At the self-consistent phonons (a learned potential corrected by PBEsol, on DFT's structure as the potential relaxed it when warm) level, LiLuS2 (R-3m) (temperature: 300) shows a lowest static phonon frequency in the superlattice at room temperature (SCPH, PBEsol-corrected potential) of 24 cm⁻¹, a static frequency of the softest cell-doubling phonon at room temperature (SCPH, PBEsol-corrected potential) of 35 cm⁻¹, a static frequency ω of the lowest-lying q = 0 optical phonon at room temperature by SCPH on a PBEsol-corrected potential of 153 cm⁻¹, a static frequency of the lowest zone-centre optic mode, provided it is polar, at room temperature from SCPH using a potential corrected to PBEsol of 153 cm⁻¹, an anharmonicity score σ^A at room temperature from SCPH using an ML potential corrected to PBEsol of 0.25 and an average atomic volume at room temperature calculated within SCPH on a PBEsol-corrected potential of 19.09 A^3/atom.
At the r2SCAN meta-GGA level, Na3BiCdO5 (P-1) shows an average volume per atom of 13.0 A^3/atom.
According to r2SCAN meta-GGA, Rh3Ge (Pm-3m) has a ρ_calc of 11.44 g/cm3, an energy of cohesion of 5.25 eV per atom and a DOS at the Fermi level of 1.182 per eV per atom.
At the r2SCAN+rVV10 level, RbY2CuS4 (Cmcm) shows a magnetic moment of 0.00 μB per atom.
According to PBEsol+DMFT at 600 K with a fixed double counting, Ni2CoSe2 (C2) (double counting: fixed, kelvin: 600) has a magnetic-ion PDOS normalized to the total DOS at the poorer DMFT gap edge (0 when the gap is absent or determined by a wide band) of 0.0 %.
At the PBEsol+DMFT at 600 K level, La5Cr3Tc3O18 (Cm) (double counting: following, kelvin: 600) shows a magnetic-ion PDOS normalized to the total DOS at the poorer DMFT gap edge (0 when the gap is absent or determined by a wide band) of 51 %.
At the r2SCAN meta-GGA level, MnFe2As3 (P63/mcm) shows a ΔEf of -0.16 eV per atom.
At the G0W0 with spin-orbit coupling level, BiHg3I3 (P31m) shows a calculated E_gap of 1.38 eV.
According to r2SCAN+rVV10, Ag2CdI4 (I-42m) has a magnetic moment of 0.00 μB per atom.
At the r2SCAN linear response level, Rb2CoPdF6 (P4/mmm) shows a magnon bandwidth from linear-response theory of 246 meV, a Weiss temperature from linear-response exchange parameters of -476 K and a magnon velocity from linear response of 42.2 km s⁻¹.
According to rev-vdW-DF2, Sn6As2Te3 (R-3m) has a ΔEf of -0.19 eV per atom.
At the r2SCAN meta-GGA level, Mn2FeGe2 (Pnma) shows a maximum local magnetic moment of 3.40 Bohr magnetons, a magnetisation μ0M of 1.41 T, a magnitude of the spin polarisation of the Fermi-level density of states of 38 % and a lowest energy among non-FM spin configurations, referenced to FM of 33 meV per magnetic atom.
At the r2SCAN+rVV10 with independent particles and HSE06's gap level, Rb2NaLiTe2 (P-4m2) (gap: HSE06, wavelength: 589, thickness: 500) shows an ion-clamped dielectric constant within the independent-particle approximation (IPA) of 4.23.
At the r2SCAN+U level, ZnMnTi2O6 (R3) shows a calculated E_gap of 2.51 eV.
According to DFT (PBE), HoZnPO (R-3m) (remark: 4f moments left out) has a magnetic moment of 0.00 μB per atom.
According to optB86b-vdW, Si2O2NF (Cc) has a ρ_calc of 2.58 g/cm3 and an energy above the convex hull of competing phases of 40 meV per atom.
According to r2SCAN+rVV10, (H3O)Br·H2O (Cm) has a magnetic moment of 0.00 μB per atom.
According to HSEsol, Au3InCl6 (R-3) has a ΔEf of -0.64 eV per atom.
According to r2SCAN+U, LiMnCrO3 (C2) has a calculated E_gap of 2.61 eV.
At the r2SCAN meta-GGA level, KPt6TlB2 (P6/mmm) shows a bulk modulus of 165 GPa.
At the GW (G₀W₀@r2SCAN) level, LiH2PO4 (C2) shows a calculated E_gap of 9.24 eV.
At the r2SCAN+U level, Tl2ZnNiF6 (P4/mmm) shows an average volume per atom of 13.8 A^3/atom.
According to a test of r2SCAN+rVV10's magnetic order (no splitting calculated), Rb2TcNCl5 (Pnma) has an average altermagnetic splitting ⟨ΔE⟩ from HSE06 of 0.000 eV.
According to r2SCAN+rVV10, Ba2Ag2BeS4 (Fddd) has an average volume per atom of 22.9 A^3/atom.
According to r2SCAN meta-GGA, CrMn2FeP4 (Cc) has a maximum local magnetic moment of 2.19 Bohr magnetons, a magnetisation μ0M of 0.76 T, a magnitude of the spin polarisation of the Fermi-level density of states of 30 % and a lowest energy among non-FM spin configurations, referenced to FM of 38 meV per magnetic atom.
At the DFT (PBE) level, Cs4Au6S5 (P31m) shows a magnetic moment of 0.00 μB per atom.
According to r2SCAN meta-GGA, Fe3CoB2 (Cmmm) has a magnetic moment of 1.38 μB per atom.
At the r2SCAN meta-GGA level, TiMoCu (P4/nmm) shows an average volume per atom of 14.5 A^3/atom.
According to r2SCAN+U, Rb2NiF6 (Fm-3m) has a magnetic moment of 0.00 μB per atom.
According to PET-MAD, by classical dynamics at 300 K, AlPO4 (I-4) (temperature: 1200) has an αL(300 K) from MD with a universal MLIP of 11.6 ppm/K.
According to r2SCAN meta-GGA, NaScSe2 (Cmmm) has a ρ_calc of 4.13 g/cm3, an energy above the convex hull of competing phases of 34 meV per atom and an energy of cohesion of 4.35 eV per atom.
At the HSE06 hybrid DFT level, Lu2O3 (Pnma) shows an average volume per atom of 13.2 A^3/atom. In experiments on Lu2O3 (I213), the volume is 13.94 Å³/atom (diffraction).